First-principles data

1. CeCo2GeC (space group Cmcm): r²SCAN cell volume per atom 14 Å³/atom
2. barium magnesium gallium nitride BaMg<sub>2</sub>Ga<sub>2</sub>N<sub>4</sub> (space group Cm, #8): an estimate of Ce³⁺'s light (PBEsol ΔSCF and a learned potential's force constants) estimated Ce³⁺ Stokes shift 0.11 eV, est. emission FWHM per band (Ce³⁺ doublet, 300 K) 140 meV
3. Sc-Os-Pb compound Sc<sub>2</sub>OsPb (space group Fm-3m, #225): r²SCAN K<sub>0</sub> 121 GPa
4. Sc-Mg-In compound ScMgIn (space group P-62m, #189), (20-21) face: r²SCAN E<sub>surf</sub> 1.1 J/m^2
5. ThNi2Zn9 (space group I41/amd): RPBE RPBE adsorption energy difference ΔE_H − ΔE_CO 0.88 eV
6. zirconium niobium nitride ZrNbN<sub>2</sub> (space group P6<sub>3</sub>/mmc, #194): r²SCAN cell volume per atom 11 Å³/atom
7. MoSSe (space group P-3m1, #164), substitutional Fe impurity at the Mo site: the study of a defect in HSE06 (with r2SCAN+rVV10's lattice and size correction) acceptor transition level of the defect above the valence band maximum (HSE06) 0.56 eV, HSE06 depth of the defect's deepest level from the nearer band edge 0.56 eV
8. Ba3V4O13 (space group C2/c), (100) surface: HSE06, as a correction to r2SCAN HSE06 ionisation potential (IP) 6.62 eV, depth of the HSE06 conduction band minimum below the vacuum level 2.05 eV